Simulation summary

When CuHgSe2O6 (P2_1/c, monoclinic) is calculated with DFT (LDA), the unit-cell edge length a is 7.480 Å, the b-axis lattice constant is 10.189 Å, the c-axis length is 7.225 Å and the beta is 94.17 degrees.

We ran HSE06+D3 on skutterudite rhodium triarsenide and found that its unit-cell edge length a is 8.353 Å. In the lab, it shows a = 8.443 Å.

We ran vdW-DF-cx on La3Si2 (P4/mbm, tetragonal) and found that its unit-cell edge length a is 7.849 Å and its c-axis length is 4.374 Å. In the lab, it shows a = 7.87, c = 4.5 Å.

When alpha-tin(II) oxide (P4/nmm, tetragonal) is calculated with BLYP (remark: it relaxed far from the starting structure), the unit-cell edge length a is 3.917 Å and the c-axis length is 12.203 Å. Experimentally, it has a = 3.802, c = 4.836 Å (tetragonal).

We ran LAK on half-Heusler hafnium nickel stannide and found that its unit-cell edge length a is 6.169 Å. In the lab, it shows a = 6.091 Å (powder XRD).

When monoclinic lead(II) chromate is calculated with HSE06+D3 (remark: D3 may have made this false), the unit-cell edge length a is 6.756 Å, the b-axis lattice constant is 7.385 Å, the c-axis length is 8.688 Å and the beta is 127.34 degrees. In the lab, PbCrO4 (P21/c) shows b = 7.434 Å (290 K, time-of-flight neutron powder diffraction, on the paper's own axes).

When strontium indium oxide (SrIn2O4) (Pnma, orthorhombic) is calculated with vdW-DF2, the unit-cell edge length a is 10.142 Å, the b-axis lattice constant is 3.378 Å and the c-axis length is 11.836 Å. As measured, it has a = 9.809, b = 3.265, c = 11.449 Å (diffraction, on the paper's own axes).

We ran r²SCAN+rVV10 on Cu2NiSn (Fm-3m) and found that its unit-cell edge length a is 5.973 Å. As measured, it has a = 5.958 Å (Cu2MnAl type).

When bcc elemental lithium is calculated with r²SCAN0, the unit-cell edge length a is 3.487 Å. Measurements on it find a = 3.5 Å (bcc, 298 K).

We ran DFT-PBEsol on caesium nitrate (CsNO3) (P3_1, trigonal) and found that its unit-cell edge length a is 10.832 Å and its c-axis length is 7.671 Å. When it is measured, a = 10.902, c = 7.74 Å (diffraction).

When potassium metaborate (KBO2) (R-3c, rhombohedral) is calculated with optB88-vdW, the unit-cell edge length a is 12.793 Å and the c-axis length is 7.124 Å. Measurements on it find a = 12.76, c = 7.34 Å (diffraction).

We ran rVV10 on sodium metaborate (NaBO2) (R-3c, rhombohedral) and found that its unit-cell edge length a is 11.934 Å and its c-axis length is 6.358 Å. In the lab, NaBO2 (R-3c) shows a = 11.925, c = 6.439 Å (X-ray diffraction).